Simulation summary

r²SCAN+rVV10 predicts that Cu at the vanadium position in V₂AlC MAX phase (1/16 substitution) has a density of states within about 0.4 eV of the Fermi energy of 0.524 states/eV per atom.

hybrid DFT (HSE06) gives a (010)-oriented Pd₄Au₃ surface in Immm (9.9 Å thick) (remark: doubtful: it includes the strain energy of another functional's geometry) a surface energy γ of 1.3 J m-2.

HISS predicts that Sn substituting for Co in RhCo8S8 in I4/mmm (1 in 16) (remark: doubtful: the cell isn't fully relaxed) has a density of states within about 0.4 eV of the Fermi energy of 0.192 states/eV per atom.

AM05 gives LaY₂Ga₆ in R3̄m (remark: doubtful: it includes the strain energy of another functional's geometry) a formation energy from the elements of -0.7 eV per atom.

DFT (r2SCAN) predicts that a neutral Y vacancy (next to 2 As, 1 P and 3 Te) in Y6As2PTe3 in P-1 (36-atom cell) has a density of states within about 0.4 eV of the Fermi energy of 0.310 states/eV per atom.

HSE12 predicts that a sheet of PtPd2Te3Se3 has a calculated widest band gap in the vicinity of the Fermi level of 1.216 eV and a calculated HOMO-LUMO energy gap ΔEHL of 1.216 eV.

HISS gives PdNi₄In in F4̄3m a density of states within about 0.4 eV of the Fermi energy of 0.527 states/eV per atom.

DFT-PBEsol predicts that a (101̄1)-oriented NbAu₄ surface in R3̄m (10.0 Å thick) has a surface energy γ of 1.3 J m-2.

DFT-PBEsol gives Cl at the B position in Pt₂B in P6₃/mmc (1/8 substitution) a density of states within about 0.4 eV of the Fermi energy of 0.440 states/eV per atom.

r²SCAN+rVV10 gives a neutral O-site vacancy (site 3 of 6) in MgZnSn₃O₈ in Cm (26-atom simulation cell, with respect to the elemental phases) (remark: doubtful: it includes the strain energy of another functional's geometry) an E_f of 4.2 eV.

r²SCAN+rVV10 predicts that a neutral Si-site vacancy (site 1 of 4) in Ge₅Si₂ in Cm (42-atom cell, Ge-rich growth conditions) (remark: doubtful: it includes the strain energy of another functional's geometry) has an E_f of 3.2 eV.

rev-vdW-DF2 gives a (101̄0)-oriented Sc₄IrCu₂Zn surface in R3̄m (6.6 Å thick) a work function of 3.5 eV.

hybrid DFT (HSE06) gives Mg2Hg4MnZnTe8 in I-42m a cell volume per atom of 34 Å^3/atom.

MACE-MPA-0 (machine-learned potential) predicts that Sr2CaAu2 in P4/mbm has a Voigt–Reuss–Hill shear modulus of 13.94 GPa, a Young's modulus (Voigt–Reuss–Hill average) of 36.32 GPa, an elastic stiffness constant C11 of 42.03 GPa, an elastic stiffness constant C12 of 20.17 GPa, an elastic stiffness constant C13 of 27.03 GPa and an elastic stiffness constant C33 of 45.49 GPa.

r²SCAN+D3(BJ)-ATM gives Na substituting for Sn in Sr2SnO4 in P42/ncm (1 in 4) a calculated widest band gap in the vicinity of the Fermi level of 2.749 eV and a calculated HOMO-LUMO energy gap ΔEHL of 0.000 eV. In experiments on undoped Sr2SnO4 (Cmce), the optical gap is 4.6 eV (roughly, at an unstated temperature, by optical absorption).

hybrid DFT (HSE06) gives Al at the C position (site 1 of 3) in Ag₂CO₃ in P6̄ (1/6 substitution) (remark: doubtful: it includes the strain energy of another functional's geometry) a ΔE_sub of -0.6 eV.